{"compound": "InGaAl2Sb4", "space_group": "Cm", "system": "(010) surface plane, 4.4 Å thick layer", "method": "r²SCAN", "⟨d_NN⟩ [angstrom]": 2.640, "film thickness measured between the outermost atomic centers [angstrom]": 2.922, "min. internuclear distance [angstrom]": 2.603}
{"compound": "HfCoNiSi2", "space_group": "I-4m2", "system": "(100) surface plane, 3.7 Å thick layer", "method": "LDA", "work function φ [eV]": 4.41}
{"compound": "RuCuAl4", "space_group": "I422", "system": "(100) surface plane, 11.9 Å thick layer", "method": "rev-vdW-DF2", "density of states within about 0.2 eV of the Fermi energy [states/eV per atom]": 0.462}
{"compound": "FeSb (iron monoantimonide)", "space_group": "P63/mmc", "system": "(11-20) surface plane, 8.0 Å thick layer", "method": "PET-OMat-S (machine-learned potential)", "γ_surf [J m⁻²]": 1.11}
{"compound": "Pd3Pt5", "space_group": "I4/mmm", "method": "GGA-PBE", "remark": "doubtful", "density of states within about 0.4 eV of the Fermi energy [states/eV per atom]": 1.507}
{"compound": "Ruddlesden–Popper Ba3Zr2O7", "system": "neutral point defect v_O (site 2 of 3), 24-atom supercell", "method": "GGA-PBE", "net magnetic moment of the simulation cell (spin only) [μ_B]": 0.089, "maximum local spin moment [μ_B]": 0.007}
{"compound": "Mg2CdZnO4", "space_group": "P3m1", "method": "GGA-PBE", "unit-cell edge length a [angstrom]": 3.362, "cell length c [angstrom]": 10.91, "mass density [g/cc]": 4.514, "⟨d_NN⟩ [angstrom]": 2.013, "min. internuclear distance [angstrom]": 1.980}
{"compound": "InGa2Se2S", "space_group": "Cm", "method": "PET-OMAD-S+D3(BJ) (machine-learned potential)", "compression modulus [GPa]": 37}
{"compound": "vanadium(IV) oxide(R)", "system": "(001) surface plane, 4.2 Å thick layer", "method": "vdW-DF", "work function φ [eV]": 5.02, "experiment": "VO2 (P21/c): work function 4.81 eV"}
{"compound": "Ge5Si7", "space_group": "Cm", "method": "GGA-PBEsol", "unit-cell edge length a [angstrom]": 12.98, "unit-cell parameter b [angstrom]": 3.923, "cell length c [angstrom]": 11.06, "lattice parameter β (conventional cell) [deg]": 115.3}
{"compound": "Cu", "space_group": "Fm-3m", "system": "neutral Cu vacancy, 27-atom cell, from the pure elements", "method": "GGA-PBE", "remark": "doubtful: it includes the strain energy of another functional's geometry", "ΔE_f [eV]": 1.04, "experiment": "Cu (Fm-3m): vacancy formation energy 1.29 eV (monovacancy)"}
{"compound": "MgPd6Au", "space_group": "P4/mmm", "system": "point defect Ni_Pd (next to 4 Au and 8 Pd), 1/24 substitution", "method": "GGA-PBEsol", "unit-cell edge length a [angstrom]": 3.900, "cell length c [angstrom]": 7.826, "average distance from the impurity site to the 12 nearest atoms [angstrom]": 2.742, "volume change per atom [%]": -0.733}
{"compound": "Ge3Si", "space_group": "P3m1", "system": "(11-20) surface, 7.9 Å film, hydrogen-capped", "method": "HSE06", "theoretical direct gap E_g,dir [eV]": 2.500}
{"compound": "zabuyelite (Li2CO3)", "space_group": "C2/c", "system": "(001) surface, 11.5 Å film", "method": "RPBE", "VBM depth below vacuum [eV]": 5.89}
{"compound": "ZrTiO4 (zirconium titanate)", "space_group": "C2/m", "method": "GGA-PBEsol", "mean interatomic distance between zirconium and its 6 nearest neighbouring atoms [angstrom]": 2.068}
{"compound": "La4InSnGe4", "space_group": "P4/m", "system": "neutral point defect v_La, 30-atom supercell, referenced to the pure elements", "method": "GGA-PBE", "ΔE_f [eV]": 3.31}
{"compound": "K2ReI4Cl2", "space_group": "I4/mmm", "method": "GGA-PBE", "remark": "doubtful: the cell and its end members may not have kept one structure", "mixing energy relative to K2ReI6 and K2ReCl6 in the Fm-3m structure [meV atom⁻¹]": 7.950}
{"compound": "bcc elemental iron", "space_group": "Im-3m", "method": "GGA-PBEsol", "density of states within about 0.4 eV of the Fermi energy [states/eV per atom]": 0.937, "spin polarization P close to the Fermi level [%]": 34.77, "maximum local spin moment [μ_B]": 2.090, "orientationally averaged unscreened plasma frequency [eV]": 7.022, "⟨ρλ⟩ (orientational average) [10⁻¹⁶ Ω m²]": 5.077, "experiment": "ordered moment 2.2 μB (for Fe, neutron scattering), plasma energy 4.1 eV"}
{"compound": "Ti4CN3", "space_group": "C2/m", "system": "(010) surface plane, 6.0 Å thick layer", "method": "SevenNet-0 (machine-learned potential)", "γ_surf [J m⁻²]": 2.70}
{"compound": "4H-SnS2", "space_group": "P63mc", "system": "sheet, 3 layers", "method": "HSEsol", "EA [eV]": 5.22, "experiment": "SnS2 (P-3m1): electron affinity 4.16 eV (single crystal, 300 K, slight surface contamination, possible band bending, XPS and IPES)"}
{"compound": "CoAg", "space_group": "P-6m2", "system": "(11-20) surface plane, 9.3 Å thick layer", "method": "GGA-PBEsol", "remark": "doubtful", "net magnetization [μB/atom]": 0.90}
{"compound": "HfZr2CN2", "space_group": "P3m1", "system": "vanadium incorporated on the hafnium sublattice, 1/4 substitution", "method": "GGA-PBE", "substitution energy [eV]": 1.94}
{"compound": "AgP2BiS6", "system": "atomically thin sheet", "method": "HSE06", "remark": "doubtful", "VBM depth below vacuum [eV]": 6.98}
{"compound": "Fe3CoPtNi", "space_group": "Amm2", "system": "(010) surface plane, 5.6 Å thick layer", "method": "r²SCAN", "work function φ [eV]": 4.64}
{"compound": "Ca2Pd2Ge", "space_group": "Fdd2", "system": "(100) surface, 4.9 Å film", "method": "GGA-PBEsol", "γ_surf [J m⁻²]": 1.22}
{"compound": "KNiPS4", "space_group": "P42/mnm", "system": "neutral point defect v_P, 28-atom supercell, referenced to the pure elements", "method": "PET-OMat-S (machine-learned potential)", "ΔE_f [eV]": 3.29}
{"compound": "Al3GaAs2Sb2", "space_group": "Pm", "method": "PET-MAD-S 1.6 (machine-learned potential)", "volume [Å³ per atom]": 26.0}
{"compound": "ScCu2PS2", "space_group": "I4/mmm", "system": "(100) surface plane, 7.3 Å thick layer", "method": "GGA-PBE", "work function φ [eV]": 5.79}
{"compound": "Ti3CN2", "space_group": "P-3m1", "method": "PET-OMat-S (machine-learned potential)", "E_form [eV/atom]": -1.50}
{"compound": "Ta2Mo2CN", "space_group": "I-4m2", "system": "(100) surface plane, 4.3 Å thick layer", "method": "GGA-PBE", "work function φ [eV]": 3.66}
{"compound": "MgZnO2", "system": "slab model of the (110) surface, ~8 Å thick ({100} of the parent cubic lattice)", "method": "HSE06@PBE", "theoretical direct gap E_g,dir [eV]": 4.272}
{"compound": "TaWGe2Si2", "space_group": "C2/m", "system": "(100) surface plane, 4.1 Å thick layer", "method": "GGA-PBE", "density of states within about 0.2 eV of the Fermi energy [states/eV per atom]": 0.875}